Calculated properties

formula	symmetry	case	theory	remark	result	observed
orthorhombic gallium aluminum phosphide (GaAl₂P₃)	C222	-	GFN1-xTB (tight binding)	-	volume 22 Å³ per atom	-
tetragonal ScGeSe₂I	I-4m2	-2.4% biaxial strain in the (001) plane, other dimensions held	LDA	-	calculated smallest direct gap 0.714 eV	-
monoclinic tungsten molybdenum nitride (WMoN)	P2/m	+3% shear strain between [010] and [100]	WC	-	density of states within about 0.2 eV of the Fermi level 0.558 states/eV per atom; energy relative to the unstrained cell 3.484 meV/atom; shear stress 3.145 GPa	-
hexagonal zinc telluride	P6₃mc	-2% uniaxial strain along [0001]	HSE06@PBE	-	calculated smallest direct gap 2.155 eV	ZnTe (P63mc): band gap 2.3 eV (nanostructure, micro-photoluminescence of single nanowires at room temperature)
hcp magnesium	-	+0.75% uniaxial strain along [11-20]	PBEsol	-	volume 22 Å³ per atom	unstrained Mg (P63/mmc): volume 23.24 Å³/atom (diffraction)
TaNbO5	P21/m	+3.6% biaxial strain in the (001) plane	RPBE	-	calculated smallest direct gap 1.653 eV	-
hexagonal tantalum nitride	P6₃/mmc	-	PBEsol	-	lowest optical phonon at the zone centre (negative if imaginary) 121.4 cm⁻¹	-
tetragonal strontium zirconium titanium oxide (Sr₂ZrTiO₆)	P4mm	-	B3LYP	-	calculated smallest direct gap 4.408 eV	-
monoclinic indium gallium aluminum phosphide (In₃Ga₂AlP₆)	Cm	on the lattice of In3Ga2AlAs6	HSEsol	-	calculated smallest direct gap 0.873 eV	-
monoclinic magnesium copper sulfide (MgCu₅S₆)	Cm	-	PBE	-	density 3.979 g/cm³; mean distance to the nearest neighbour 2.276 Å; lattice constant a 14.05 Å; lattice constant b 3.725 Å; lattice constant c 8.957 Å; β of the conventional cell 108.0 °	-
2H-copper aluminum oxide	P6₃/mmc	+2.4% biaxial strain in the (0001) plane	PBEsol	without LO-TO splitting	top optical phonon 806 cm⁻¹	unstrained CuAlO2 (delafossite, R-3m): highest zone-centre phonon 767 cm⁻¹ (powder, Raman spectroscopy)
cubic cesium lithium bismuth bromide (Cs₂LiBiBr₆)	Fm-3m	+1% uniaxial strain along [111]	PBEsol	-	static permittivity 17	-